First-principles data

compound  space group  case  method  remark  result  experiment
zircon-type lutetium orthovanadate  -  -  r2SCAN meta-GGA  -  lattice constant a 7.016 Å; lattice constant c 6.215 Å  a = 7.024, c = 6.229 Å (single crystal, 296 K, single-crystal XRD)
intermetallic Fe5Al8  I-43m, No. 217  substitutional Pb impurity at the Al site (Pb_Al) (11-fold site), substituted fraction x = 1/16  r2SCAN meta-GGA  -  lattice constant a 8.890 Å; mean distance from the doped site to its 11 nearest neighbours 2.786 Å; change in volume per atom 3.967 %  -
In6Ga2As7Sb  Cm  Mg substituting for In (site 2 of 6), 1 in 18  r2SCAN meta-GGA  -  lattice constant a 7.390 Å; lattice constant b 4.267 Å; lattice constant c 28.26 Å; mean distance from the doped site to its 4 nearest neighbours 2.587 Å; change in volume per atom -0.538 %  -
Ge2S2Te  Cc, No. 9  -  r2SCAN meta-GGA  -  lattice constant a 9.317 Å; lattice constant b 14.85 Å; lattice constant c 6.810 Å  -
Y3C2 (yttrium carbide)  -  slab model of the (11-20) surface, with a thickness of about 7 Å  DFT (PBEsol)  -  lattice constant a 6.209 Å; lattice constant b 9.506 Å; mean distance to the nearest neighbour 2.271 Å; height between the outermost atoms 5.394 Å  -
intermetallic Ba4CaZn  P4/mmm, No. 123  -  r2SCAN meta-GGA  -  lattice constant a 4.195 Å; lattice constant c 17.33 Å; density 3.563 g/cm³; mean distance to the nearest neighbour 3.857 Å; shortest distance between two atoms 3.518 Å  -
intermetallic La3Zn2  I4/mmm, No. 139  -  DFT (PBEsol)  -  lattice constant a 3.744 Å; lattice constant c 19.02 Å  -
2H-SiC  P63mc  Br substituting for C, 1 in 36  r2SCAN meta-GGA  -  lattice constant a 3.094 Å; lattice constant c 5.095 Å; mean distance from the doped site to its 4 nearest neighbours 2.445 Å; change in volume per atom 2.175 %  -
intermetallic TiCu9In2  R-3m, No. 166  substitutional Ge impurity at the In site (Ge_In), substituted fraction x = 1/8  r2SCAN meta-GGA  -  lattice constant a 4.866 Å; lattice constant c 24.12 Å; mean distance from the doped site to its 16 nearest neighbours 3.060 Å; change in volume per atom -0.152 %  -
AuInO2 (gold indium oxide)  R-3m, No. 166  -  HSE06 hybrid DFT  -  lattice constant a 3.327 Å; lattice constant c 18.46 Å; density 9.680 g/cm³; mean distance to the nearest neighbour 2.077 Å; mean distance from Au to its 2 nearest neighbours 2.043 Å  -
Ir3RhAl4  I4/mmm  Ge substituting for Al, 1 in 16  r2SCAN meta-GGA  -  lattice constant a 4.237 Å; lattice constant c 11.96 Å; mean distance from the doped site to its 8 nearest neighbours 2.582 Å; change in volume per atom 0.410 %  -
intermetallic TiNbMo5  Fmm2, No. 42  -  r2SCAN meta-GGA  -  lattice constant a 3.166 Å; lattice constant b 4.530 Å; lattice constant c 31.35 Å; density 9.168 g/cm³; mean distance to the nearest neighbour 2.708 Å; shortest distance between two atoms 2.689 Å  -
Hf2ZrC3  I4/mmm  -  r2SCAN meta-GGA  -  lattice constant a 3.298 Å; lattice constant c 13.99 Å; density 10.56 g/cm³; mean distance to the nearest neighbour 2.318 Å; shortest distance between two atoms 2.311 Å  -
ScCo2ZnGe2 (scandium cobalt zinc germanide)  P-3m1, No. 164  substitutional Cd impurity at the Zn site (Cd_Zn), substituted fraction x = 1/6  r2SCAN meta-GGA  -  lattice constant a 3.996 Å; lattice constant c 6.282 Å; mean distance from the doped site to its 14 nearest neighbours 2.735 Å; change in volume per atom 1.323 %  -
La2Cu2O5 (lanthanum copper oxide)  Pbam, No. 55  substitutional Au impurity at the Cu site (Au_Cu), substituted fraction x = 1/8  r2SCAN meta-GGA  -  lattice constant a 5.476 Å; lattice constant b 10.55 Å; lattice constant c 3.925 Å; mean distance from the doped site to its 4 nearest neighbours 2.041 Å; change in volume per atom 1.984 %  -
CdHg2Se2Te  Cm, No. 8  -  r2SCAN meta-GGA  -  lattice constant a 7.709 Å; lattice constant b 13.34 Å; lattice constant c 7.305 Å  -
intermetallic NbNi5  P-1, No. 2  -  r2SCAN meta-GGA  -  lattice constant a 3.550 Å; lattice constant b 4.411 Å; lattice constant c 5.102 Å; density 9.288 g/cm³; mean distance to the nearest neighbour 2.487 Å; mean distance from Nb to its 12 nearest neighbours 2.552 Å  -
MoS3TeW  Pm, No. 6  -  HSE06+D3  -  lattice constant a 5.549 Å; lattice constant b 3.225 Å; lattice constant c 13.20 Å; density 7.083 g/cm³; mean distance to the nearest neighbour 2.432 Å; β of the conventional cell 92.07 °  -
Ca3Zn2Ge4  C2/m  -  r2SCAN meta-GGA  -  lattice constant a 11.20 Å; lattice constant b 4.221 Å; lattice constant c 8.297 Å; density 4.724 g/cm³; mean distance to the nearest neighbour 2.690 Å; β of the conventional cell 103.9 °  -
silicon disulfide  P42/nmc, No. 137  -  r2SCAN+D3(BJ)  -  lattice constant a 3.355 Å; lattice constant c 11.03 Å; density 2.465 g/cm³; mean distance to the nearest neighbour 2.145 Å; mean distance from Si to its 4 nearest neighbours 2.145 Å  SiS2 (orthorhombic, Ibam): density 2.02 g/cm³
intermetallic TaWMo4Al2  R-3m, No. 166  -  r2SCAN meta-GGA  -  lattice constant a 4.457 Å; lattice constant c 21.85 Å  -
intermetallic MnIr2Ga  Fm-3m, No. 225  -  r2SCAN meta-GGA  -  lattice constant a 6.045 Å  a = 6.05 Å (L21, 298 K)
LiSbO3  R-3c  -  HSE06 hybrid DFT  -  lattice constant a 5.141 Å; lattice constant c 13.47 Å; density 5.709 g/cm³; mean distance to the nearest neighbour 1.924 Å; shortest distance between two atoms 1.912 Å  -
Cd5HgS4Te2  P1, No. 1  substitutional As impurity at the S site (As_S) (site 3 of 4), substituted fraction x = 1/16  r2SCAN meta-GGA  -  lattice constant a 4.296 Å; lattice constant b 7.526 Å; lattice constant c 11.45 Å; mean distance from the doped site to its 4 nearest neighbours 2.576 Å; change in volume per atom 0.227 %  -
Ta4WSe10  -  Bi substituting for Ta (site 4 of 4) in a sheet, 1 in 8  r2SCAN meta-GGA  -  lattice constant a 3.493 Å; lattice constant b 15.32 Å; height between the outermost atoms 3.397 Å; mean distance from the doped site to its 6 nearest neighbours 2.845 Å; change in area per atom 3.896 %  -
HfWRuC (hafnium tungsten ruthenium carbide)  P-6m2, No. 187  substitutional Re impurity at the W site (Re_W), substituted fraction x = 1/8  r2SCAN meta-GGA  -  lattice constant a 3.052 Å; lattice constant c 13.64 Å; mean distance from the doped site to its 3 nearest neighbours 2.093 Å; change in volume per atom -0.248 %  -
1T-tantalum disulfide  P-3m1, No. 164  -  r2SCAN+rVV10  -  lattice constant a 3.366 Å; lattice constant c 5.950 Å  a = 3.346, c = 5.86 Å (α, CdI2 type (C6), X-ray diffraction)
Rb2KCoH6  Fm-3m  Cs substituting for Rb, 1 in 8  r2SCAN meta-GGA  -  lattice constant a 8.400 Å; mean distance from the doped site to its 12 nearest neighbours 3.063 Å; change in volume per atom 1.454 %  -
Sn2Se3  P-3m1  -  r2SCAN+D3(BJ)  -  lattice constant a 3.997 Å; lattice constant c 9.427 Å; density 6.040 g/cm³; mean distance to the nearest neighbour 2.774 Å; mean spacing of the layers 9.427 Å  -
Np2Se5 (neptunium selenide)  P42/nmc, No. 137  -  DFT (PBEsol)  -  lattice constant a 5.396 Å; lattice constant c 10.31 Å  a = 5.449, c = 10.643 Å (100 K, diffraction)
intermetallic LaScGa2  P4/mmm, No. 123  substitutional Ba impurity at the La site (Ba_La), substituted fraction x = 1/8  r2SCAN meta-GGA  -  lattice constant a 3.566 Å; lattice constant c 7.148 Å; mean distance from the doped site to its 14 nearest neighbours 3.428 Å; change in volume per atom 1.226 %  -
Ag2F4ORuS  Cm, No. 8  -  rev-vdW-DF2  doubtful  lattice constant a 9.926 Å  -